Simulation summary

| formula | space group | experiment | functional | remark | ΘCW [K] |
|---|---|---|---|---|---|
| double perovskite FeMn2O6Sb | - | Curie-Weiss temperature -180 K (roughly, fitted between 300 and 500 K, from the magnetic susceptibility, on a polycrystal) | r²SCAN | - | -356 |
| tetragonal MnMoTi2 | P4/mmm | - | r²SCAN | With all its spins parallel, the crystal lies 33 meV per spin above this order in r2SCAN, which is far more than in the model. So its spins don't follow the model, and none of these values can be relied on | 740 |
| tetragonal CoFeNb4 | I422 | - | r²SCAN | The state that began with all its spins parallel has moments of quite other sizes, and lies 21 meV per spin above this order in r2SCAN, which is far less than in the model. So its spins don't follow the model, and none of these values can be relied on | 14 |
| trigonal Co2Ga2Sn | P-3m1 | - | r²SCAN | The state that began with all its spins parallel has lost its moments, and lies 4.9 meV per spin above this order in r2SCAN, which is far less than parallel spins do in the model. So its spins don't follow the model, and none of these values can be relied on | -9.2 |
| cubic AcO6OsRb2 | Fm-3m | - | r²SCAN | - | 138 |
| orthorhombic GeMn3O4 | Pmn2_1 | - | r²SCAN | - | -986 |
| tetragonal NbPd2V | P4/mmm | - | r²SCAN | The state that began with all its spins parallel has moments of quite other sizes, and lies 9.5 meV per spin above this order in r2SCAN, which is far more than in the model. So its spins don't follow the model, and none of these values can be relied on | 103 |
| orthorhombic EuIn2S2Se2 | Cccm | - | r2SCAN+U | - | -5.7 |
| orthorhombic CoIn2Sc | Cmcm | - | r²SCAN | - | 200 |
| MnCrVO4 | Imma | - | r²SCAN | - | -201 |
| tetragonal As2FeTi3 | P-4m2 | - | r²SCAN | - | -286 |
| triclinic LuO6V2 | P-1 | - | r²SCAN | - | 9.6 |